Simulation summary

formula, symmetry, case, measured, method, remark, result
lutetium oxide fluoride (LuOF), No. 166, -, -, r²SCAN, -, theoretical bandgap 5.7 eV
RbMnO₂, No. 59, -, -, r2SCAN+U+rVV10, -, enthalpy of formation -1.9 eV/atom
BeAl₂C₂, No. 164, -, -, r²SCAN, -, theoretical density 2.93 g/cm3; energy relative to the most stable decomposition products 419 meV per atom; cohesive energy per atom 5.06 eV/atom
Rb2KMgCl5, P4/mmm, -, -, r2SCAN+rVV10, -, enthalpy of formation -2.3 eV/atom
Ba₃Tm₄O₉, No. 155, -, -, GGA-PBE, -, theoretical density 7.67 g/cm3
TaNi₂Si₂, No. 139, -, -, r2SCAN+rVV10, -, average volume per atom 13 Å³ per atom
dizirconium carbide (Zr₂C), No. 166, -, -, rev-vdW-DF2, -, enthalpy of formation -0.7 eV/atom
Sc₂Ni₃B₆, No. 65, -, -, GGA-PBE, -, shear modulus of elasticity 136 GPa; Young's modulus of elasticity 332 GPa
Li₅NS, No. 194, -, -, r2SCAN+rVV10, -, theoretical density 1.71 g/cm3; energy relative to the most stable decomposition products 91 meV per atom; cohesive energy per atom 3.10 eV/atom
CaHg₂I₂, No. 164, -, -, a fit to the RPA's screening (on r2SCAN's bands), -, inverse range of the dielectric screening 1.13 Å⁻¹
CsAgAuSb, P3212, -, -, HSE06, -, average volume per atom 46 Å³ per atom
Cu2SnS3, C2, -, Cu2SnS3 (Cc): volume 20.11 Å³/atom (diffraction), r2SCAN+rVV10, -, average volume per atom 20 Å³ per atom
LiNiRuO₄, No. 13, -, -, r2SCAN+U, the magnetic order is undecided, maximum on-site magnetic moment 1.60 μB; saturation magnetization 0.00 T; energetic preference for ferromagnetism over the lowest-lying alternative ordering -83 meV per magnetic atom
Lu₃Pt₂AuIn₃, No. 189, NSP calculation, -, r²SCAN, -, shear modulus of elasticity 47 GPa; Young's modulus of elasticity 124 GPa
V₄SeS₃, No. 25, -, -, r²SCAN, -, theoretical min. direct gap 1.31 eV
LaPtAlO, P4/nmm, -, -, GGA-PBE, -, average volume per atom 19 Å³ per atom
LiBeAs, No. 216, -, "LiBeAs (ZrSiS type, P4/nmm): density 3.41 g/cm³ (single crystal)", r2SCAN+rVV10, -, theoretical density 3.54 g/cm3; energy relative to the most stable decomposition products 65 meV per atom; cohesive energy per atom 3.37 eV/atom
dysprosium orthoborate (DyBO₃), No. 40, -, -, r2SCAN+rVV10, -, shear modulus of elasticity 43 GPa; Young's modulus of elasticity 115 GPa
Rb₂AgFeCl₆, No. 225, -, -, PBE0, -, maximum on-site magnetic moment 4.10 μB; saturation magnetization 0.00 T; energetic preference for ferromagnetism over the lowest-lying alternative ordering -25 meV per magnetic atom
Ca₃Pb₄Hg₃S₁₀, No. 6, -, -, r²SCAN, -, average volume per atom 25 Å³ per atom
Li₅Ti₃O₈, No. 22, -, -, r²SCAN, -, maximum on-site magnetic moment 0.31 μB; saturation magnetization 0.00 T; energetic preference for ferromagnetism over the lowest-lying alternative ordering -9 meV per magnetic atom
La2ZnTiO6, P21/c, -, -, r²SCAN, -, enthalpy of formation -3.3 eV/atom
Ba₂Pd₃O₄Br₂, No. 139, -, -, rev-vdW-DF2, -, magnetic moment 0.0 μB/atom
MgRh2Sn, Fm-3m, -, -, r²SCAN, -, enthalpy of formation -0.7 eV/atom